{"formula": "YBiTe3 (01-18)", "sg": "#160", "xc": "r2SCAN+rVV10", "E_surf [J/m²]": 0.48}
{"formula": "FeIr7", "sg": "Fm-3m", "case": "neutral Fe vacancy, Fe-rich", "xc": "r²SCAN", "defect formation enthalpy ΔHf [eV]": 2.01}
{"formula": "ordered MgSn0.5Ge0.5N2", "sg": "#7", "xc": "a calculation of effective masses (r2SCAN on HSE06's structure, without spin-orbit coupling)", "energy separation between the CBM and the opposite-spin conduction band edge [eV]": 0.00, "energy of the next band above the CBM at the same k-point, relative to the CBM [eV]": 2.40, "minimum splitting between the top two valence bands near the VBM [eV]": 0.03, "lowest hole effective mass in any crystal direction [m0]": 0.49, "mh* along the heaviest direction [m0]": 3.26, "magnitude of the exchange splitting of the valence band edge [eV]": 0.00}
{"formula": "Y2ZrO5", "sg": "Pnma", "xc": "DD-RSH-CAM with spin-orbit coupling", "calculated smallest vertical gap relative to the band gap Eg, both from DD-RSH-CAM [eV]": 0.00}
{"formula": "Ag2CdSnTe3S", "sg": "#8", "case": "Sn(Ag)", "xc": "a hydrogen-like model (on r2SCAN+rVV10's band mass)", "remark": "a hydrogen-like estimate", "DD-RSH-CAM donor ionization energy [eV]": 0.01, "deepest defect level from the nearest band edge (DD-RSH-CAM) [eV]": 0.01}
{"formula": "PbBi2Te4", "sg": "R-3m", "xc": "HSE06+D3", "calculated Eg^dir [eV]": 0.77, "calculated fundamental gap including spin–orbit effects [eV]": 0.18, "density [g/cm^3]": 8.28, "energy above the convex hull of competing phases [meV atom⁻¹]": 2, "observed": "band gap = 0.23 eV (an indirect gap, at 17 K, by angle-resolved photoemission, on a single crystal), density = 7.92 g/cm³ (trigonal)"}
{"formula": "Ba3RhZn3", "sg": "#12", "case": "neutral Va(Zn), Zn-rich chemical potentials", "xc": "r²SCAN", "defect formation enthalpy ΔHf [eV]": 0.48}
{"formula": "BaMg5Cu2 (103)", "sg": "#71", "xc": "RPBE", "RPBE-calculated hydrogen adsorption energy ΔE_H* [eV]": -0.29}
{"formula": "ZnTe", "sg": "#180", "xc": "r2SCAN+rVV10", "enthalpy of formation [eV atom⁻¹]": -0.39, "observed": "ZnTe (F-43m): formation enthalpy = -117.57 kJ/mol"}
{"formula": "Gd2BiI2 (0001)", "sg": "#164", "xc": "r2SCAN+rVV10", "work function φ [eV]": 3.62}
{"formula": "C49 ZrSi2 (131)", "xc": "r²SCAN", "work function φ [eV]": 4.26, "observed": "ZrSi2 (Cmcm): work function = 3.8 eV (298 K)"}
{"formula": "ErAgSe2", "sg": "#19", "xc": "r2SCAN+rVV10", "density [g/cm^3]": 7.54, "energy above the convex hull of competing phases [meV atom⁻¹]": 11, "observed": "density = 7.32 g/cm³ (directly measured, not X-ray density)"}
{"formula": "Sr2GaTaO6", "sg": "#87", "xc": "HSE", "HSE06 Fermi surface complexity factor for electrons": 1, "minimum eigenvalue of the electron effective mass tensor at the HSE06 level [m0]": 1.12, "HSE06 electron effective mass along the heaviest direction [m0]": 2.00, "HSE06 minimum direct CB1–CB2 splitting near the CBM [eV]": 0.04, "assured Nv*K* for electrons (HSE06)": 1, "assured electron DOS mass mde calculated with the HSE06 hybrid functional [m0]": 1.60}
{"formula": "rock-salt CaSe", "xc": "HSE", "calculated energy gap [eV]": 2.96, "observed": "band gap = 3.85 eV"}
{"formula": "β-As2Te3", "sg": "R-3m", "xc": "optB86b-vdW", "atomic volume [Å3/atom]": 28.1, "observed": "As2Te3 (C2/m): volume = 28.47 Å³/atom (diffraction)"}
{"formula": "zinc-blende BP", "sg": "F-43m", "xc": "HSE06's gap, shifted by Allen-Heine-Cardona theory (r2SCAN) and a learned potential's expansion (of a structure that only it relaxed)", "band gap at room temperature using r2SCAN phonons [eV]": 1.85}
{"formula": "Cd2Si2As3P", "sg": "C2", "xc": "HSE", "calculated energy gap [eV]": 1.74}
{"formula": "KCuZrS3", "sg": "Cmcm", "case": "(001) surface", "xc": "r²SCAN", "E_surf [J/m²]": 0.51}
{"formula": "defect chalcopyrite ZnAl2Te4", "xc": "HSE", "calculated Eg^dir [eV]": 2.56}
{"formula": "HfCoGa", "sg": "#189", "xc": "r²SCAN", "lowest antisite pair formation energy [eV]": 0.94}
{"formula": "Sr2Pd3Sb3", "sg": "Immm", "xc": "r2SCAN+rVV10", "magnetization M [Bohr magnetons per atom]": 0.00}
{"formula": "SrBi2Te4", "sg": "#166", "case": "neutral Va(Te), Te-rich chemical potentials", "xc": "r2SCAN+rVV10", "defect formation enthalpy ΔHf [eV]": 2.21}
{"formula": "zinc-blende CdSe (001)", "sg": "#216", "xc": "r²SCAN", "E_surf [J/m²]": 0.47}
{"formula": "scheelite SmVO4 (001)", "xc": "r²SCAN", "remark": "4f levels left out", "valence band maximum below the vacuum level [eV]": 7.35}